YbAl₂ (ytterbium dialuminide) in Fd3̄m; r²SCAN-L; volume 19.7 Å³/atom
rhombohedral CsGeBr3 in R3m; DFT (LDA); lattice constant a 7.613 Å; lattice constant c 9.328 Å [lab value: a = 7.905, c = 9.976 Å (powder X-ray diffraction)]
chalcopyrite copper thiogallate; r²SCAN+D3; formation energy -0.71 eV/atom
Na₂Ga₂GeS₆ in Fdd2; r²SCAN+D3; lattice constant a 12.579 Å; lattice constant b 22.440 Å; lattice constant c 7.191 Å [lab value: a = 12.405, b = 22.73, c = 7.274 Å (single crystal, 293 K, single-crystal X-ray diffraction, on the paper's own axes)]
K₂B₄O₇ (dipotassium tetraborate) in P1̄; r²SCAN0; formation energy -2.61 eV/atom [lab value: K2B4O7 (phase not stated): formation enthalpy = -2.658 eV/atom (polycrystal, 298 K, solution calorimetry)]
spherocobaltite (cobaltous carbonate); MS2; volume 9.3 Å³/atom [lab value: volume = 9.37 Å³/atom (diffraction)]
Sc₂Al in P6₃/mmc; PET-OMATPES (a learned potential that was trained on r²SCAN), at its own relaxed structure and not DFT's; volume 21.3 Å³/atom
mixed-valence perovskite CsAuI₃, after r2SCAN+rVV10 structural relaxation; PBE0; calculated band gap 1.27 eV [lab value: band gap = 1.31 eV (mixed-valence double perovskite, direct)]